| Compound | Space group | Method | Volume [Å³/atom] | experiment |
|---|---|---|---|---|
| PdGe | P213 | DFT (LDA) | 15.1 | PdGe (Pnma): volume = 15.75 Å³/atom (diffraction) |